HSE06, on the structure from r2SCANh, of the electrons alone, at long wavelengths run on BaW2O6 (space group C2/m) finished: n (HSE06) = 2.075, Δn (HSE06) = 0.565
HSE06, on the structure from r2SCAN+U, of the electrons alone, at long wavelengths run on NiV2O6 (space group P-1) finished: n (HSE06) = 2.242, Δn (HSE06) = 0.175
HSE06, on the structure from optB88-vdW, of the electrons alone, at long wavelengths run on orthorhombic SnS (space group Pnma, No. 62) finished: n (HSE06) = 3.439, Δn (HSE06) = 0.217 [expt.: SnS (Pnma): refractive index 3.6 (single crystal, doped, infrared reflectivity)]
HSE06, on the structure from r2SCAN+rVV10, of the electrons alone, at long wavelengths run on NaReO4 (space group I41/a) finished: n (HSE06) = 1.717, Δn (HSE06) = 0.068
HSE06, on the structure from r2SCAN, of the electrons alone, at long wavelengths run on orthorhombic perovskite HfCaO₃ finished: n (HSE06) = 1.965, Δn (HSE06) = 0.014
HSE06, on the structure from r2SCANh, of the electrons alone, at long wavelengths run on tetragonal SnHg₂SiP₄ (space group I4̄, No. 82) finished: n (HSE06) = 3.402, Δn (HSE06) = 0.038
HSE06, on the structure from r2SCANh, of the electrons alone, at long wavelengths run on rhombohedral TiMgN₂ (space group R3̄m, No. 166) finished: n (HSE06) = 2.924, Δn (HSE06) = 0.632
HSE06, on the structure from r2SCANh, of the electrons alone, at long wavelengths run on orthorhombic SnTl₂O₃ (space group Pnma, No. 62) finished: n (HSE06) = 2.485, Δn (HSE06) = 0.386
HSE06, on the structure from r2SCAN+U, of the electrons alone, at long wavelengths run on Fe9O10 (space group P-1) finished: n (HSE06) = 2.392, Δn (HSE06) = 0.308
HSE06, on the structure from r2SCANh, of the electrons alone, at long wavelengths run on cubic double perovskite NbAlSr₂O₆ finished: n (HSE06) = 2.009, Δn (HSE06) = 0.000
HSE06, on the structure from r2SCAN, of the electrons alone, at long wavelengths run on brownmillerite-type In₂Sr₂O₅ finished: n (HSE06) = 1.903, Δn (HSE06) = 0.031
HSE06, on the structure from r2SCANh, of the electrons alone, at long wavelengths run on calcite LuBO₃ finished: n (HSE06) = 1.768, Δn (HSE06) = 0.078
HSE06, on the structure from r2SCANh, of the electrons alone, at long wavelengths run on lithium niobite (NbLiO₂) finished: n (HSE06) = 2.850, Δn (HSE06) = 1.344
HSE06, on the structure from r2SCANh, of the electrons alone, at long wavelengths run on orthorhombic Bi₂TeO₆ (space group Cmce, No. 64) finished: n (HSE06) = 2.250, Δn (HSE06) = 0.097
HSE06, on the structure from r2SCANh, of the electrons alone, at long wavelengths run on chalcopyrite CdSiAs₂ finished: n (HSE06) = 3.253, Δn (HSE06) = 0.022
HSE06, on the structure from r2SCAN, of the electrons alone, at long wavelengths run on cubic Ga₃In₂Y₃O₁₂ (space group Ia3̄d, No. 230) finished: n (HSE06) = 1.920, Δn (HSE06) = 0.000